Computed values

- BiSbSe₂Te in R3m, Ti_Sb, 14.3% Ti-doped: r²SCAN+D3(BJ) a-axis lattice constant 4.158 angstrom, lattice parameter c 29.60 angstrom, avg. dopant–NN distance (6 neighbors) 2.758 angstrom, per-atom volume change ΔV/V0 -0.773 %
- InSb in P4/nmm: DFT (PBEsol) a-axis lattice constant 4.811 angstrom, lattice parameter c 4.753 angstrom, ρ 7.141 g/cc, average distance from each atom to its closest neighbor 3.005 angstrom, mean Sb–neighbor distance (4 nearest neighbors) 3.005 angstrom [measured: InSb (cubic, F-43m): density 5.775 g/cm³ (300 K)]
- Ba₂VS₄ in I4/mmm, Nb_V, 1 of 5 replaced: r2SCAN meta-GGA a-axis lattice constant 4.705 angstrom, lattice parameter c 15.87 angstrom, avg. dopant–NN distance (6 neighbors) 2.446 angstrom, per-atom volume change ΔV/V0 1.792 %
- BaZrO3 in I4/mcm, H substituting for O (6-fold site), 1 in 24: r2SCAN meta-GGA a-axis lattice constant 5.947 angstrom, lattice parameter c 8.427 angstrom, avg. dopant–NN distance (2 neighbors) 2.193 angstrom, per-atom volume change ΔV/V0 0.238 %
- CdZnGe₂O₆ in C2/c: r2SCAN meta-GGA a-axis lattice constant 10.09 angstrom, b 9.828 angstrom, lattice parameter c 5.646 angstrom, ρ 5.303 g/cc, average distance from each atom to its closest neighbor 1.817 angstrom, interaxial angle β in the conventional cell 110.4 deg
- ScPdCuSn in F4̄3m, Al_Sn, 1 of 8 replaced: r2SCAN meta-GGA a-axis lattice constant 6.443 angstrom, avg. dopant–NN distance (8 neighbors) 2.631 angstrom, per-atom volume change ΔV/V0 -0.964 %
- Y3Au2Al3 in P31m, Pd substituting for Au, 1 in 6: r2SCAN meta-GGA a-axis lattice constant 7.245 angstrom, lattice parameter c 3.921 angstrom, avg. dopant–NN distance (9 neighbors) 2.898 angstrom, per-atom volume change ΔV/V0 -0.646 %
- CaRhSn₂ in Cmcm: r2SCAN meta-GGA a-axis lattice constant 4.350 angstrom, b 10.92 angstrom, lattice parameter c 7.488 angstrom, ρ 7.105 g/cc, average distance from each atom to its closest neighbor 2.799 angstrom, closest atom–atom distance 2.726 angstrom [measured: a = 4.341, b = 10.817, c = 7.488 Å (X-ray diffraction, on the paper's own axes)]
- CeCu₂Si₂ in I4/mmm: r2SCAN meta-GGA a-axis lattice constant 4.066 angstrom, lattice parameter c 9.748 angstrom [measured: a = 4.1, c = 9.94 Å (ThCr2Si2 type)]
- CdIn₂GeAs₄ in I4̄2m, Pb_Ge, 1 of 4 replaced: r2SCAN meta-GGA a-axis lattice constant 6.089 angstrom, lattice parameter c 11.86 angstrom, avg. dopant–NN distance (4 neighbors) 2.685 angstrom, per-atom volume change ΔV/V0 2.247 %
- Ba₂ScRuO₆ in Fm3̄m: DFT (PBEsol) (remark: not the ground state) a-axis lattice constant 8.081 angstrom [measured: a = 8.121 Å (powder, combined neutron and synchrotron X-ray Rietveld refinement)]
- BaPdAsO₅ in C2/c, C_As, 1 of 4 replaced: r2SCAN meta-GGA a-axis lattice constant 7.472 angstrom, b 9.611 angstrom, lattice parameter c 6.896 angstrom, avg. dopant–NN distance (4 neighbors) 1.386 angstrom, per-atom volume change ΔV/V0 -1.959 %